First-principles data

We ran SevenNet-l3i5 (machine-learned potential) on Ti2HfSe6 (space group C2/m) and found that its arithmetic mean of the Voigt and Reuss shear moduli is 14.86 GPa, its E_Hill is 40.73 GPa, its Hill-averaged Poisson ratio is 0.370, its polycrystalline longitudinal elastic wave velocity v_l is 3.575 km s⁻¹, its aggregate shear-wave velocity V_S is 1.621 km s⁻¹ and its elastic-constant Debye temperature T_D is 187.6 K.
We ran DFT-PBEsol on Al5PtNi2 (space group I4/mmm) (on the lattice of Fe5PtNi2) and found that its mean nearest-neighbour (NN) spacing is 2.406 Å and its average distance from the Al site to its 12 nearest neighbors is 2.564 Å.
We ran DFT-PBEsol on SnZn2PbSe4 (space group Pmmm) and found that its electronic density of states near the Fermi level (within about 0.2 eV) is 0.219 states/eV per atom.
We ran DFT-r2SCAN on Zn2AgCu3Si2Te8 (space group C2) and found that its onset of the high-absorption region (α ≥ 10/μm) is 1.492 eV, its reflectance (589 nm) is 30.16 %, its refractive index at 589 nm is 3.289, its 589 nm extinction coefficient is 0.664, its refractive index at 193 nm is 1.696 and its 193 nm extinction coefficient is 2.160.
When pyrochlore In2Si2O7 (+2% biaxial strain in the (001) plane) is calculated with DFT-PBEsol, the conduction-band effective mass is 0.26 m_e.
We ran DFT-PBEsol on Li2SiTe3 (space group Imm2) and found that its lowest optical phonon frequency at Γ (imaginary shown as negative) is 14.91 cm⁻¹.
We ran DFT-HSE06 on AuCdF5 (space group P-1) (-1.5% biaxial strain in the (001) plane) and found that its conduction-band effective mass is 1.91 m_e.
When C2H12B2N2 (P21/c) at ambient pressure is measured, the volume is 7.55 Å³/atom (100 K, diffraction). When C2H12B2N2 (space group P2_1/c) (at 6 GPa) is calculated with HSE06+D3, the mean atomic volume is 5.8 A^3/atom.
We ran DFT (LDA) on Al7P2As4Sb (space group R3m) (at 4 GPa) (remark: doubtful: the gap is so narrow that the bands may be crossed or inverted) and found that its calculated smallest direct gap is 0.862 eV.
We ran DFT-PBEsol on Cd7Ir3 (space group Im-3m) and found that its mean atomic volume is 20.2 A^3/atom.
Experiment gives unstrained NbB2 (P6/mmm) a band gap of 0 eV (a metal, no gap). We ran SCAN on NbB2 (space group P6_3/mmc) (on the lattice of WB2) and found that its calculated energy gap is 0.00 eV.
We ran DFT-PBEsol on HgCaKSb (space group P-43m) and found that its C44 is 19.29 GPa, its Hill-averaged Poisson ratio is 0.217, its polycrystalline longitudinal elastic wave velocity v_l is 3.095 km s⁻¹, its aggregate shear-wave velocity V_S is 1.861 km s⁻¹ and its elastic-constant Debye temperature T_D is 196.9 K.
We ran DFT (LDA) on LaRuPbSi (space group P21/m) and found that its calculated energy gap is 0.00 eV.
When Rh3Cu5 (space group I-4m2) is calculated with PET-OMat-S (machine-learned potential), the arithmetic mean of the Voigt and Reuss shear moduli is 56.53 GPa, the E_Hill is 152.6 GPa, the C11 is 202.8 GPa, the C12 is 154.2 GPa, the C13 is 148.7 GPa and the C33 is 216.0 GPa.
When Zn2Ag9 (space group C2/m) is calculated with MACE-MPA-0 (machine-learned potential), the ΔH_f is -0.02 eV per atom.
When HfFe5 (space group F-43m) (-1% biaxial strain in the (001) plane) is calculated with DFT (LDA), the mean atomic volume is 11.9 A^3/atom.
We ran PET-OMat-S (machine-learned potential) on B20 CoGe (space group P213) (-0.75% biaxial strain in the (111) plane) and found that its mean atomic volume is 12.4 A^3/atom.
When Al3LaMg4 (space group P4/mmm) (-2% biaxial strain in the (100) plane) is calculated with PET-MAD-S 1.6 (machine-learned potential), the mean atomic volume is 23.3 A^3/atom.
We ran GFN1-xTB (tight binding) on Pt8SeS7 (space group P1) (-0.8% uniaxial strain along [010]) and found that its E(ε) − E(0) is 0.158 meV/atom and its uniaxial stress (+ tensile, − compressive) is -0.311 GPa.
We ran DFT-HSE06 on Cd3ZnS4 (space group R-3m) (at 8 GPa) and found that its calculated smallest direct gap is 1.143 eV and its median optical excitation energy is 5.947 eV.
We ran DFT-PBEsol on A-type Y2O3 (space group P-3m1) (-3.6% uniaxial strain along [1-100]) and found that its conduction-band effective mass is 0.79 m_e.
When Ni6FeHf (space group P4/mmm) is calculated with AM05, the net magnetic moment μ is 0.57 μB/atom.
When RuTlRb2F6 (space group Fm-3m) is calculated with DFT-PBEsol (remark: doubtful: the average over energy may be far from the value at the Fermi level itself, and can even change the other way), the electronic density of states near the Fermi level (within about 0.2 eV) is 0.820 states/eV per atom.
We ran DFT-r2SCAN on MnFe4Co2Pd (space group P42/mmc) and found that its theoretical density is 8.389 g/cc, its mean nearest-neighbour (NN) spacing is 2.502 Å, its a-axis lattice constant is 5.880 Å and its cell length c is 5.755 Å.